Computed values

[DFT (r2SCAN)] CuLaO₂ (space group C2/m, No. 12): atomic volume = 18.1 Å³/atom; vs experiment: CuLaO2 (R-3m): volume = 18.10 Å³/atom (diffraction)